First-principles data

[DSH] C₁₂H₁₆CdN₂S₈ in #12, +1.6% biaxial strain in the (010) plane: theoretical direct band gap = 3.692 eV
[r2SCAN+D3(BJ)] CO₂-III, +0.75% biaxial strain in the (010) plane (remark: without LO-TO splitting): highest-frequency Γ mode without LO–TO splitting = 2390 cm⁻¹; vs observed: CO2 (alpha-CO2 (cubic), Pa-3): highest zone-centre phonon = 2344 cm⁻¹ (film, 65 K, infrared transmission spectroscopy)
[AM05] Nb3Ru5Ni4 in Pmmm: N(E) within ~0.4 eV of E_F = 0.865 states/eV per atom
[r2SCAN] KAlSiO4 in I-4, -0.5% biaxial strain in the (001) plane: theoretical direct band gap = 5.362 eV
[HSE06+D3] C₈H₁₂S₄ in #2: average volume per atom = 11.5 Å^3/atom
[r2SCAN] Hf₂ZrVMn₂Si₄ in #8, +2.4% uniaxial strain along [010]: longest center-to-vertex distance in the Mn coordination polyhedron = 2.385 angstrom, mean transverse strain ε_trans = -0.797 %
[r2SCAN] Cs2KRbS6 in Cm: first-shell ⟨d⟩ at the S site = 2.080 angstrom
[r2SCAN] HfNb₃In₂ intermetallic in #1, -3% biaxial strain in the (001) plane, other dimensions held: N(E) within ~0.4 eV of E_F = 0.680 states/eV per atom, elastic strain energy = 36.64 meV/atom, average in-plane stress (σ_xx + σ_yy)/2 (tensile > 0) = -10.74 GPa